niobium mononitride (Fm-3m) by GGA-PBE -> single-crystal elastic constant C44 83.68 GPa, VRH Poisson's ratio 0.310, longitudinal sound velocity v<sub>l</sub> (polycrystalline) 7.708 km/s, polycrystalline transverse sound velocity 4.046 km/s, θ<sub>D</sub> from the mean sound velocity 609.8 K [experimental value: C44 117 GPa (295 K, neutron scattering), Poisson's ratio 0.26 (sound velocity), Debye temperature 363 K (calorimetric, heat capacity); NbN (hexagonal epsilon-NbN, P63/mmc): longitudinal speed of sound 8.77 km/s (ceramic, 300 K, ultrasonic interferometry), transverse speed of sound 4.91 km/s (ceramic, 300 K, ultrasonic interferometry)]
Sn<sub>2</sub>STe (R-3m) by GGA-PBEsol -> single-crystal elastic constant C44 50.48 GPa, VRH Poisson's ratio 0.258, longitudinal sound velocity v<sub>l</sub> (polycrystalline) 3.943 km/s, polycrystalline transverse sound velocity 2.251 km/s, θ<sub>D</sub> from the mean sound velocity 247.9 K
TaTe4 (P4/mcc) by GGA-PBE -> single-crystal elastic constant C44 12.37 GPa
HfSiC<sub>2</sub> (P6<sub>3</sub>mc) by PET-OMat-S (machine-learned potential) -> single-crystal elastic constant C44 27.40 GPa, VRH Poisson's ratio 0.342, longitudinal sound velocity v<sub>l</sub> (polycrystalline) 5.731 km/s, polycrystalline transverse sound velocity 2.811 km/s, θ<sub>D</sub> from the mean sound velocity 396.1 K